Calculated properties

rev-vdW-DF2 gives LiBa₂Ge (R3m) a volume per atom of 40 A^3/atom. In experiments on Rb2NaBiF6 (Fm-3m), the volume is 18.24 Å³/atom (diffraction). DFT-r2SCAN predicts that Rb2NaBiF6 (Fm-3m) has a volume per atom of 18 A^3/atom. DFT-r2SCAN predicts that Mg3Os2P2 (C2/m) has a volume per atom of 17 A^3/atom. DFT-r2SCAN gives ordered BeSn₀.₅Ge₀.₅Sb₂ (I-4) a volume per atom of 27 A^3/atom.